cubic LaMg$_2$Ag (Fm$\bar{3}$m) by r2SCAN → atomic volume 23.8 A^3/atom
tetragonal AcFe$_2$P$_2$ (I4/mmm) by r2SCAN → formation energy per atom -0.87 eV/atom
Na3VO4·3H2O (R3) by r²SCAN+rVV10 → formation energy per atom -1.71 eV/atom
monoclinic CuTaS$_3$ (P2$_1$/m) by HSE06 → calculated minimum direct band gap 1.11 eV [experimental value: CuTaS3 (Pnma): band gap = 1.24 eV (photoluminescence)]
monoclinic cobalt metavanadate (C2/c) by r²SCAN+U (remark: the magnetic order is undecided) → largest atom-resolved magnetic moment 2.57 μB, magnetisation μ$_{0M}$ 0.37 T, E(lowest non-FM order) − E(FM) 0.0 meV per magnetic atom [experimental value: CoV2O6 (C2/m): ordered moment = 4.77 μB (for Co, including a large orbital part, at 4 K, by neutron diffraction, on a powder); CoV2O6 (P-1): saturation moment per atom = 0.3222 μB (powder, in a saturating field, 2 K, magnetisation isotherm)]
triclinic Na$_5$Mn$_4$O$_{10}$ (P1) by r²SCAN+U → volumetric mass density 4.12 g/cm³, decomposition energy ΔE$_d$ (compound minus competing phases) 46 meV/atom
orthorhombic potassium tetrafluorogallate (Cmc2$_1$) by r2SCAN → G 20 GPa, E 53 GPa
CsCl-type GdZn by r2SCAN → G 32.3 GPa, E 82 GPa